Computed values

trigonal GaAlN₂ (space group No. 156), +2% biaxial strain parallel to (0001) by rSCAN → calculated direct gap Eg,dir 3.154 eV
rhombohedral AgBiTe₂ (silver bismuth ditelluride) (space group No. 166) by PBEsol → calculated density 8.444 g/cm³, average nearest-neighbour interatomic distance 2.998 Å, a-axis lattice constant 4.350 Å, unit cell dimension c 20.59 Å, ⟨dNN⟩ (Ag site, 6-fold coordination) 2.951 Å [experiment: AgBiTe2 (phase not stated): density 8.14 g/cm³ (X-ray density)]
hcp elemental magnesium (space group No. 194), under 8 GPa by RPBE → atomic volume 20.0 Å3/atom [experiment: Mg (P63/mmc) at ambient pressure: volume 23.79 Å³/atom (diffraction)]
BN (space group P63/mmc) by PBE+rVV10L → ΔE relative to the ZB phase 1744 meV per atom
cubic gallium monophosphide, under 1.5 GPa by PBE0@PBE → calculated band gap 2.87 eV [experiment: GaP (zinc blende, F-43m) at ambient pressure: band gap 2.26 eV (indirect)]
trigonal ZrNb₂C₃ (space group No. 164) by r2SCAN → electronic DOS in a window of about ±0.2 eV centered on the Fermi energy 0.292 states/eV per atom, isotropically averaged Drude plasma energy 5.387 eV, ħω_p,ab 5.532 eV, intraband plasma frequency ωp (E ∥ c) 5.084 eV, ρ0λ averaged over transport directions 12.11 10⁻¹⁶ Ω m², ab-plane ρ × λ 11.58 10⁻¹⁶ Ω m²
hexagonal HfBe₇ (space group No. 187) by PET-OMAD-S (machine-learned potential) → atomic volume 10.5 Å3/atom
cubic boron monoarsenide (space group No. 216), under uniaxial strain of +0.8% in the [001] direction by MACE-MPA-0 (machine-learned potential) → atomic volume 13.9 Å3/atom [experiment: unstrained BAs (F-43m): volume 13.63 Å³/atom (diffraction)]